Simulation summary

DFT-PBE run on Na2Pt in #194, (10-10) in-plane biaxial strain of +0.5% finished: unit-cell parameter c = 6.165 Å, volumetric mass density = 6.140 g/cc, mean distance to the closest neighbouring atom = 2.927 Å, distance from platinum to the closest atom in its first coordination shell = 2.849 Å, maximum first-shell bond length around platinum = 3.255 Å, strain along the (10-10) plane normal = -0.416 %
DFT-PBEsol run on TiCo2Ni in #123, (100) in-plane biaxial strain of -1.6% finished: unit-cell parameter c = 3.482 Å, volumetric mass density = 8.482 g/cc, mean distance to the closest neighbouring atom = 2.466 Å, distance from cobalt to the closest atom in its first coordination shell = 2.466 Å, maximum first-shell bond length around cobalt = 2.512 Å, strain along the (100) plane normal = 1.833 %
DFT-PBE run on CaPbHfTiO6 in I-4, -1% biaxial strain in the (110) plane finished: unit-cell parameter c = 8.062 Å, volumetric mass density = 7.453 g/cc, mean distance to the closest neighbouring atom = 2.090 Å, distance from oxygen to the closest atom in its first coordination shell = 1.950 Å, maximum first-shell bond length around oxygen = 2.101 Å, strain along the (110) plane normal = 0.735 %
DFT-PBE run on MgCdTi2O6 in #146, -1.2% uniaxial strain parallel to [1-100] finished: unit-cell parameter c = 14.48 Å, volumetric mass density = 4.838 g/cc, mean distance to the closest neighbouring atom = 1.937 Å, distance from cadmium to the closest atom in its first coordination shell = 2.217 Å, maximum first-shell bond length around cadmium = 2.447 Å, average transverse strain = 0.394 %
DFT-PBE run on Sr2HfTiO6 in I4/m, +1% uniaxial strain along [110] finished: unit-cell parameter c = 8.100 Å, volumetric mass density = 6.293 g/cc, mean distance to the closest neighbouring atom = 2.125 Å, distance from hafnium to the closest atom in its first coordination shell = 2.074 Å, maximum first-shell bond length around hafnium = 2.092 Å, average transverse strain = -0.206 %
DFT-PBE run on RePdAs in #157 (remark: doubtful) finished: unit-cell parameter c = 4.238 Å, mean distance d_avg of the 11 nearest atoms from the Re site = 2.920 Å
DFT-PBEsol run on CrFeAl2Ge2 in #115, (100) in-plane biaxial strain of +3% finished: unit-cell parameter c = 5.919 Å, volumetric mass density = 5.657 g/cc, mean distance to the closest neighbouring atom = 2.510 Å, distance from aluminum to the closest atom in its first coordination shell = 2.555 Å, maximum first-shell bond length around aluminum = 2.765 Å, strain along the (100) plane normal = -2.365 %
DFT-PBEsol run on Au2ZnGeS4 in #121, under 1.5 GPa (remark: doubtful) finished: unit-cell parameter c = 11.56 Å
DFT-PBE run on Tb2BiO2 in #139, (100) in-plane biaxial strain of -1.5% finished: unit-cell parameter c = 13.45 Å, volumetric mass density = 9.002 g/cc, mean distance to the closest neighbouring atom = 2.506 Å, distance from oxygen to the closest atom in its first coordination shell = 2.241 Å, maximum first-shell bond length around oxygen = 2.264 Å, strain along the (100) plane normal = 1.116 % [observed: unstrained Tb2BiO2 (I4/mmm): c = 13.32 Å (powder)]
DFT-PBE run on LuAP in #155 (remark: doubtful) finished: unit-cell parameter c = 13.91 Å
DFT-PBEsol run on L10 CuNi in #123, +1% uniaxial strain parallel to [100] finished: unit-cell parameter c = 3.524 Å, volumetric mass density = 9.372 g/cc, mean distance to the closest neighbouring atom = 2.468 Å, distance from copper to the closest atom in its first coordination shell = 2.468 Å, maximum first-shell bond length around copper = 2.491 Å, average transverse strain = -0.338 %
DFT-PBE run on TaWCo6 in #187, (10-10) in-plane biaxial strain of +1% finished: unit-cell parameter c = 4.166 Å, volumetric mass density = 12.51 g/cc, mean distance to the closest neighbouring atom = 2.488 Å, distance from tantalum to the closest atom in its first coordination shell = 2.557 Å, maximum first-shell bond length around tantalum = 2.602 Å, strain along the (10-10) plane normal = -0.724 %